Calculated properties

GaInSe$_{2}$ (P3m1) by PET-OMat-S+D3(BJ) (machine-learned potential) -> volume 27 Å³ per atom
NiPtPdMn (Pmmm), at a pressure of 8 GPa by DFT (PBE) -> volume 13 Å³ per atom
Zr$_{3}$HfO$_{8}$ (Pmm2), +2% biaxial strain parallel to (100) by DFT (PBEsol) -> volume 11 Å³ per atom
ThO$_{2}$ (P4$_{2}$/mnm) by DFT (PBEsol) -> volume 17 Å³ per atom; vs observed: ThO2 (Fm-3m): volume = 14.57 Å³/atom (diffraction)
NbTaC$_{2}$ (R$\bar{3}$m), +1% uniaxial deformation along [11$\bar{2}$0] by PET-OMat-S (machine-learned potential) -> volume 11 Å³ per atom
NaCl-type YSb, at a pressure of 4.5 GPa by PW91 -> volume 28 Å³ per atom; vs observed: YSb (Fm-3m) at ambient pressure: volume = 29.28 Å³/atom (diffraction)
Sn$_{2}$CO$_{6}$ (C222) by MACE-MPA-0+D3(BJ) (machine-learned potential) (remark: doubtful: it relaxed to a cell whose proportions differ from the given one's by over 8%) -> volume 17 Å³ per atom
CuGe$_{3}$Te$_{4}$ (Cmmm), at a pressure of 8 GPa by PET-MAD-S 1.6 (machine-learned potential) -> volume 22 Å³ per atom
NbN (Fm-3m) by SCAN -> volume 11 Å³ per atom; vs observed: volume = 10.57 Å³/atom (diffraction)
TaPbS2 (P63/mmc) by r2SCAN meta-GGA -> volume 22 Å³ per atom
Ru$_{3}$NaSi$_{2}$ (P6/mmm) by DFT (PBEsol) -> volume 16 Å³ per atom
Cd$_{5}$S$_{4}$Se (R3m), at a pressure of 4 GPa by MACE-MPA-0 (machine-learned potential) -> volume 25 Å³ per atom
WAsI (Pm), -3% biaxial strain in the (001) plane by rev-vdW-DF2 -> volume 22 Å³ per atom
CoRuSi$_{4}$ (R$\bar{3}$m), at a pressure of 5 GPa by DFT (PBEsol) -> volume 13 Å³ per atom
Cu$_{2}$Ir (P$\bar{3}$m1) by vdW-DF-cx -> volume 13 Å³ per atom
wurtzite CuH, -1% biaxial strain parallel to (10$\bar{1}$0) by DFT (PBE) -> volume 8 Å³ per atom; vs observed: unstrained CuH (P63mc): volume = 8.36 Å³/atom (diffraction)